[DFT-PBEsol] cubic cesium lead tribromide: cell volume per atom = 40.5 Å3/atom; vs expt.: volume 40.45 Å³/atom (diffraction)
[DFT-PBEsol] orthorhombic C1 N1 Nb2 (space group Pmmn), neutral C antisite on the N site, 32-atom host supercell, chemical potentials taken from the elemental phases: ΔEf = 1.14 eV
[DFT-PBEsol] orthorhombic ordered Mg₀.₄Zn₀.₆O (space group Imm2), neutral O monovacancy (site 1 of 3), 30-atom host supercell, chemical potentials taken from the elemental phases: ΔEf = 4.84 eV
[GFN1-xTB (tight binding)] monoclinic ordered Si₀.₅Ge₀.₅ (space group C2/c), neutral Si monovacancy, 32-atom simulation cell: near-Fermi-level density of states (DOS, window half-width ≈ 0.4 eV) = 0.314 states/eV per atom
[PBE0] CdZnO2 (space group Cm), under +3% of biaxial strain in the (10-10) plane (on the ordered crystal's own axes): calculated max. energy gap near EF = 1.831 eV, calculated E_LUMO − E_HOMO = 1.831 eV
[DFT (LDA)] hexagonal molybdenum mononitride (space group P6₃/mmc), S dopant on a N site, 1/16 substitution (remark: doubtful: it includes the strain energy of another functional's geometry): substitution energy = 2.29 eV
[DFT-PBEsol] tetragonal P1 Sn1 Sr1 (space group P4/nmm), (100) surface, d_slab = 4.3 Å: near-Fermi-level density of states (DOS, window half-width ≈ 0.2 eV) = 0.363 states/eV per atom
[DFT-PBE] orthorhombic ordered Hf₀.₅Ti₁.₅N (space group Amm2), (010) surface, d_slab = 3.5 Å: near-Fermi-level density of states (DOS, window half-width ≈ 0.2 eV) = 0.818 states/eV per atom
[MACE-MPA-0+D3(BJ) (machine-learned potential)] monoclinic Ga4 S1 Se1 Te2 (space group Cm): bulk elastic modulus = 30 GPa
[mBJ] orthorhombic Ge1 O8 Si1 Sn2 (space group Immm): calculated max. energy gap near EF = 3.197 eV, calculated E_LUMO − E_HOMO = 3.197 eV
[DFT-PBEsol] S2 Se2 Sn1 Zr1, two-dimensional crystal: work function φ = 6.15 eV
[DFT-PBE] monoclinic ordered Ge₀.₂Si₀.₈ (space group C2/m), Al dopant on a Ge site, 1/6 substitution: lattice parameter a = 6.786 angstrom, cell length b = 3.921 angstrom, c = 16.10 angstrom, average distance from the impurity site to the 4 nearest atoms = 2.436 angstrom, ΔV/V (per-atom volumes) = 0.413 %
[DFT-PBE] monoclinic Al2 Ga1 Li3 O6 (space group C2/m), (010) surface, d_slab = 4.3 Å (remark: doubtful: it includes the strain energy of another functional's geometry): specific surface energy = 2.06 J m-2
[DFT-r2SCAN] orthorhombic Al2 In1 P3 (space group Imm2), (100) surface, d_slab = 4.0 Å: ionisation energy = 6.11 eV
[rev-vdW-DF2] Hf2TeSe3 (space group P-3m1): cell volume per atom = 26.9 Å3/atom
[PBE0@PBE] tetragonal lead(IV) fluoride (space group I4/mmm): calculated bandgap energy = 4.48 eV
[DFT-PBE] cubic Br1 Nb1 Se1 (space group F4̄3m), (001) surface, d_slab = 15.5 Å (remark: doubtful: it includes the strain energy of another functional's geometry): specific surface energy = 0.08 J m-2
[PET-OMAD-S (machine-learned potential)] trigonal In6 P1 Sb5 (space group P3̄m1): formation energy from the elements = 0.01 eV per atom
[PET-OMAD-S (machine-learned potential)] tetragonal ordered SrTe₀.₅Se₀.₅ (space group P4/mmm): Debye temperature derived from elastic moduli = 224.8 K
[DFT-PBEsol] rhombohedral ordered Ge₀.₅Si₂.₅C (space group R3m): cell volume per atom = 14.4 Å3/atom
[DFT-PBEsol] wolframite-type manganese(II) molybdate, Fe dopant on a Mn site, 1/4 substitution (remark: not the ground state): substitution energy = 1.10 eV
[LAK] monoclinic Al2 Co1 Ni1 Ru2 (space group P2/m): total magnetic moment per atom = 0.37 μB/atom
[PET-MAD-S 1.6+D3(BJ) (machine-learned potential)] tetragonal ordered Na₀.₅Li₀.₅H (space group P4/mmm) (remark: doubtful: the cell and its end members may not have kept one structure): ΔH_mix relative to NaH (Fm3̄m) and LiH (Fm3̄m) = 67.22 meV per atom
[PET-OMAD-S+D3(BJ) (machine-learned potential)] orthorhombic Mo2 Si6 W1 (space group C222): bulk elastic modulus = 223 GPa